First-principles data

Task: estimate the r²SCAN result for Y3Pb in Pm-3m.
Answer: magnetic moment 0.64 μB/atom

Q: What does r²SCAN give for LaFe5O12 in P-31m?
A: The largest atomic moment is 3.71 μB, the magnetisation is 0.00 T and the lead of parallel spins over the best other order is -60 meV per magnetic atom.

Q: What does HSE give for CaBe2AsP in P2/m?
A: The computed least direct gap is 1.27 eV.

Q: What does r2SCAN+rVV10 give for CsZn4BiAs2 in P4/mmm?
A: The shear modulus is 19 GPa and the Young's modulus is 48 GPa.

Q: What does r2SCAN+rVV10 give for Cs2FeSbSe5 in C2/m?
A: The computed least direct gap is 0.81 eV.

Q: What does r²SCAN give for potassium tetraiodopalladate(II) in P4/mmm?
A: The formation energy is -1.08 eV/atom.

In experiments on Li3TaO4 (P2/c), the volume is 9.40 Å³/atom (diffraction).
Q: What does r²SCAN give for Li3TaO4 in P2/c (no spin)?
A: The volume is 9.3 Å³/atom.

Q: What does r2SCAN+rVV10 give for NiPdO3 in R-3?
A: The volume is 10.1 Å³/atom.

Task: estimate the GGA-PBE result for CuAu-I-type MnNi.
Answer: density 8.07 g/cm³, energy above competing phases -45 meV/atom, cohesive energy 4.48 eV/atom and states at Fermi level 0.21 per eV per atom

Task: estimate the r²SCAN result for GdBiSc2O6 in Pmn2_1.
Answer: mean linear thermal expansion at 300 K in the full quasi-harmonic approximation by r2SCAN 7.8 10⁻⁶/K and share of the positive part of the expansion at 300 K that modes with a negative Grüneisen parameter cancel, by r2SCAN 0.0 %

Q: What does r²SCAN give for Co7Mo9N16 in P-3m1 (remark: the magnetic order is undecided)?
A: The magnetic moment is 0.12 μB/atom.

Task: estimate the r2SCAN+U result for La2ZnFeO6 in P2_1/c.
Answer: formation energy -2.72 eV/atom

Q: What does r2SCAN+U+rVV10 give for BaMnCl4 in Cmc2_1?
A: The computed band gap is 4.63 eV.

Task: estimate the r²SCAN result for RbPbY4Te4 in R-3m.
Answer: magnetic moment 0.00 μB/atom

Q: What does r²SCAN give for B4CO4 in Cmc2_1?
A: The bulk modulus is 261 GPa.

Task: estimate the r²SCAN result for NaTi2Se3 in P-3m1.
Answer: volume 20.6 Å³/atom